DFT results

We ran GGA-PBEsol on MgMnFe2N (P4/mmm) and found that its formation energy is -0.21 eV per atom. When WCo₇ (Fm-3m) (+2% biaxial strain in the (001) plane) is calculated with GGA-PBEsol, the density is 11.24 g/cm³, the mean distance to the nearest neighbour is 2.480 Å, the shortest distance from W to its first shell of neighbours is 2.480 Å, the longest distance from W to its first shell of neighbours is 2.536 Å and the strain normal to the (001) plane is -2.564 %. We ran r²SCAN on Ti₃Nb₃Ir₂ (Pmm2) and found that its elastic Debye temperature is 370.7 K. When Cd₆SSeTe₄ (P3m1) is calculated with PBEsol+D3, the calculated smallest direct gap is 0.164 eV. We ran PBEsol+D3(BJ) on Ba₂LuBiO₆ (R-3) and found that its formation energy is -2.67 eV per atom. When SrIr₃In₂ (P6/mmm) is calculated with HSE, the calculated band gap is 0.00 eV. We ran HSE on Pt₄Pd₄Ga (I4/mmm) and found that its formation energy is -0.31 eV per atom. When LaAu4Ga3 (P4/mmm) is calculated with HISS, the volume is 20.1 Å³ per atom. We ran revTPSS on Mg3AsCl3 (Pm) and found that its hole mass (harmonic mean over directions) is 0.540 m_e. When IrCo₄Ni₃ (C2/m) is calculated with GGA-PBEsol, the volume is 11.0 Å³ per atom. We ran r²SCAN on ZnV₂O₄ (R3m) (spins alternating (11-20) planes) (remark: doubtful: the cells may be in different spin or electronic states, so their differences needn't come from the stated change) and found that its magnetic moment is 0.12 μB per atom. When TiMo₂ (P6₃/mmc) is calculated with GGA-PBEsol, the density of states within about 0.4 eV of the Fermi level is 0.776 states/eV per atom, the shear modulus (Hill average) is 63.50 GPa, the Young's modulus (Hill average) is 172.9 GPa, the elastic constant C11 is 319.3 GPa, the elastic constant C12 is 159.4 GPa and the elastic constant C13 is 154.3 GPa. When Cu2MgCl4 (Aem2) is calculated with TASK, the calculated band gap is 2.82 eV. When Y₂AuMg (Fm-3m) is calculated with GGA-PBEsol, the density is 6.949 g/cm³, the mean distance to the nearest neighbour is 3.140 Å, the lattice constant a is 7.253 Å and the mean distance from the Mg site to its 8 nearest neighbours is 3.140 Å. When ZrCo₂P₂ (P-3m1) is calculated with r²SCAN, the lattice constant a is 3.646 Å, the lattice constant c is 6.040 Å, the density is 6.473 g/cm³ and the mean distance to the nearest neighbour is 2.274 Å. We ran HSE12 on Pb2CdO3 (I4/mmm) and found that its calculated band gap is 2.27 eV. When Mn₂Ga₂Si (P-3m1) (-3% biaxial strain in the (0001) plane) is calculated with MGGAC, the density of states within about 0.2 eV of the Fermi level is 0.408 states/eV per atom, the spin polarisation near the Fermi level is -24.21 % and the largest spin moment on one atom is 2.407 μB. We ran rVV10 on C₁₄H₁₂Cl₆Si₂ (P-1) (+1.5% biaxial strain in the (001) plane, other dimensions held) and found that its energy relative to the unstrained cell is 0.389 meV/atom and its mean in-plane stress, positive in tension is 0.405 GPa. We ran GGA-PBEsol on Ir₂Ag₃Cu₂ (C2/m) and found that its mean distance from the Ir site to its first shell of neighbours is 2.463 Å. We ran HSE on ZrCoNi2Al4 (P4/mmm) and found that its density of states within about 0.2 eV of the Fermi level is 0.227 states/eV per atom. We ran r²SCAN on Ti₂W₇ (P-3m1) (+1.2% uniaxial strain along [1-100]) and found that its lattice constant a is 4.520 Å, its lattice constant c is 8.174 Å, its density is 16.02 g/cm³, its mean distance to the nearest neighbour is 2.691 Å, its shortest distance from Ti to its first shell of neighbours is 2.724 Å and its longest distance from Ti to its first shell of neighbours is 3.177 Å. When Zn₄GaAlO₇ (P6₃/mmc) (on the lattice of Zn4InAlO7) is calculated with LDA, the electron effective mass is 0.23 electron masses. We ran HSE06+D3(BJ) on C₂H₆Mg (P2₁/c) and found that its electron effective mass is 0.44 electron masses. When ordered CdS₀.₂₅Se₀.₇₅ (C2/m) is calculated with r²SCAN, the density is 6.669 g/cm³, the mean distance to the nearest neighbour is 2.780 Å, the lattice constant a is 13.21 Å, the lattice constant b is 3.984 Å, the lattice constant c is 6.904 Å and the β of the conventional cell is 100.1 °. We ran GGA-PBEsol on Ti₇W₅ (Cmmm) and found that its volume is 15.9 Å³ per atom. We ran optB88-vdW on RuB (P-6m2) (-1.6% uniaxial strain along [11-20]) and found that its volume is 10.2 Å³ per atom. When TiGeSe (P4/nmm) is calculated with PBEsol+DMFT, the largest lasting moment of a d shell in the paramagnet is 0.102 μB, the largest instantaneous moment of a d shell is 1.572 μB and the mass enhancement of the quasiparticles is 1.152. We ran PET-MAD-S 1.6 (machine-learned potential) on CsLiZnF₆ (P-31c) and found that its elastic constant C44 is 12.82 GPa, its Poisson's ratio (Hill average) is 0.295, its longitudinal speed of sound in a polycrystal is 3.228 km/s, its transverse speed of sound in a polycrystal is 1.739 km/s and its elastic Debye temperature is 226.8 K. When CrIrTe (Cmcm) (at 4 GPa) is calculated with HSE06+D3(BJ), the volume is 17.6 Å³ per atom. When antiperovskite Sc3InN (Pm-3m) (-1.2% biaxial strain in the (111) plane) is calculated with vdW-DF-cx, the density of states within about 0.2 eV of the Fermi level is 0.467 states/eV per atom. We ran r2SCAN-L on N (P-1) and found that its electron effective mass is 1.46 electron masses. When CaZn2Si2 (I4/mmm) is calculated with r²SCAN, the density is 4.205 g/cm³, the mean distance to the nearest neighbour is 2.578 Å, the lattice constant a is 4.211 Å and the lattice constant c is 10.11 Å. As measured, CaZn2Si2 (I4/mmm) has a = 4.17, c = 10.58 Å.